DFT results

DFT (r2SCAN) gives Pt8Ru (space group I4/mmm, #139) a 589 nm reflectivity of 77.09 %, a refractive index at 589 nm of 2.243, an extinction coefficient k at 589 nm of 5.352, a refractive index at 193 nm of 1.090 and an extinction coefficient k at 193 nm of 1.504.
PET-OMat-S (machine-learned potential) gives PdAuCu2In8 (space group I4/mmm) a Voigt–Reuss–Hill shear modulus of 23.93 GPa, a Hill Young's modulus EH of 63.05 GPa, an elastic stiffness coefficient c11 of 87.67 GPa, an elastic stiffness coefficient c12 of 41.21 GPa, an elastic stiffness coefficient c13 of 42.56 GPa and an elastic stiffness coefficient c33 of 90.17 GPa.
r2SCAN+SOC predicts that LiGe2As3 (space group Imm2, #44) has an average volume per atom of 23 A^3/atom.
PET-OMat-S (machine-learned potential) predicts that GaPt2Ni3 (space group Cmmm, #65) (remark: without LO-TO splitting) has a highest Γ-point phonon frequency of 242 cm-1.
r2SCAN+D3(BJ) gives AgSb2Br12 (space group P-1, #2) a mean NN distance of 2.566 Å, an a of 6.759 Å, a b of 7.041 Å, a lattice constant c of 11.25 Å and a mean first-shell distance ⟨R⟩ for the Br site of 2.648 Å.
hybrid DFT (HSE06) gives HfPbSe3 (space group Pm-3m, #221) an effective mass of electrons of 0.21 m_e.
DFT (LDA) predicts that AgIr3Ti8 (space group P4/mmm, #123) (on the lattice of Ti8Co3Ag) has a calculated band gap of 0.0 eV.
Experiment gives RuCa2O4 (Pbca) an ordered moment of 1.3 μB (for Ru, by neutron diffraction, on a powder). DFT (r2SCAN) gives RuCa2O4 (space group Cmce, #64) (at 4 GPa) a density of states within about 0.4 eV of the Fermi energy of 0.213 states/eV per atom, a spin polarization around the Fermi energy of -73.30 % and a max. atomic spin moment ms of 1.444 Bohr magnetons.
r2SCAN+rVV10 predicts that ReTiS4 (space group P-3m1, #164) has a density of states within about 0.4 eV of the Fermi energy of 0.547 states/eV per atom, a spin polarization around the Fermi energy of 14.48 % and a max. atomic spin moment ms of 0.500 Bohr magnetons.
DFT (r2SCAN) predicts that Be4RbAs3 (space group P4/mmm, #123) has a calculated band gap of 0.9 eV.
vdW-DF predicts that GaRhZr4 (space group P4/mcc, #124) has a density of states within about 0.4 eV of the Fermi energy of 1.230 states/eV per atom.
DFT (PBEsol) predicts that Pb7SSe5Te (space group R3m) (remark: doubtful: the gap is so narrow that the bands may be inverted) has an effective mass of electrons of 0.11 m_e.